Formula	Space group	System	Theory	Remark	Volume [Å³ per atom]	experiment
In$_2$CO	R$\bar{3}$m	(0001) biaxial strain, ε = +0.8%	DFT-PBEsol	-	14.9	-
PbCo$_5$	Cmmm	-	MACE-MPA-0 (machine-learned potential)	-	13.1	-
SnGe$_2$SiSe$_8$	P$\bar{4}$	-	DFT-r2SCAN	-	28.9	-
CaIrO$_3$ (calcium iridate)	P6$_3$22	(0001) biaxial strain, ε = +1.5%	OFR2	-	13.7	unstrained CaIrO3 (Cmcm): volume 11.31 Å³/atom (205 K, diffraction)
Ga$_3$In$_5$Se$_7$S	P3m1	-	MACE-MPA-0+D3(BJ) (machine-learned potential)	-	27.8	-
BiMg	P6$_3$/mmc	-	PET-MAD-S 1.6 (machine-learned potential)	-	27.6	-
Ga$_2$Al$_2$CoFe$_2$	Fmmm	(001) biaxial strain, ε = -4.5%	DFT-r2SCAN	-	12.0	-
Al$_3$BN$_4$	Imm2	-	PET-OMat-S (machine-learned potential)	-	9.6	-
GaAlNp	P3m1	-	DFT-PBEsol	-	17.9	-
In$_2$AgAsSe$_2$	I$\bar{4}$m2	-	DFT-HSE06	-	28.3	-
ZrCd3	Pm-3m	-	MACE-MPA-0 (machine-learned potential)	-	21.6	ZrCd3 (P4/mmm): volume 20.99 Å³/atom (diffraction)
GaIn$_3$Te$_3$Se	Cm	-1.5% [010] uniaxial strain	PET-OMAD-S (machine-learned potential)	-	26.7	-
SiO$_2$ (silica)	Imma	-	DFT-HSE06	-	11.2	SiO2 (P3221): volume 12.55 Å³/atom (diffraction)
TiMo$_5$Nb$_6$	Immm	-	DFT-PBEsol	-	16.3	-
Ti5Co6Ni	Immm	at 3 GPa	EAM (force field)	doubtful: it relaxed to a cell whose proportions differ from the given one's by over 8%	13.4	-
ordered In$_{0.5}$Al$_{0.5}$P	P3m1	-	DFT-HSE06	-	22.9	-
BiSrCs	P4/nmm	2 GPa	DFT (LDA)	-	41.7	-
Mg2Ga	C2/m	-	DFT-PBEsol	-	20.1	Mg2Ga (P-62c): volume 20.15 Å³/atom (diffraction)
Zn$_2$Au$_2$LaCd	P$\bar{3}$m1	+2.25% [11$\bar{2}$0] uniaxial strain	DFT-r2SCAN	-	20.9	-
ZrSnSi2O8	I-4	+3% biaxial strain in the (001) plane	SevenNet-0 (machine-learned potential)	-	10.4	-
KPH	P1	-3% uniaxial strain along [100]	PET-OMat-S (machine-learned potential)	-	25.8	-
CoPd$_2$Hf	P4/mmm	-	MACE-MPA-0 (machine-learned potential)	-	15.2	-
Zn$_3$Pt$_2$Ce	P6/mmm	-	PET-OMat-S (machine-learned potential)	-	18.0	-
TaHf2S2Se4	Cm	-	DFT (LDA)	-	21.3	-
Y$_4$P$_3$Bi	Pm$\bar{3}$m	2 GPa	MS2	-	24.2	-
Ga$_4$SiC$_4$	P6$_3$mc	-	DFT-PBEsol	-	11.8	-
PbCdSn2Se4	Cmme	-	DFT-PBEsol	-	25.9	-
Si$_6$H$_{18}$F$_2$N$_2$Pd	C2/m	-	rVV10	-	11.6	-
Al$_3$Cu$_8$	C2/m	-	DFT-r2SCAN	-	12.1	-
Cu$_3$Pt	Pmm2	-	PET-OMat-S (machine-learned potential)	-	13.0	-
Mg3S2Se	Imm2	-	DFT-HSE06	-	23.8	-
Ag2SbGaSe4	Ama2	-	SevenNet-l3i5 (machine-learned potential)	-	28.7	-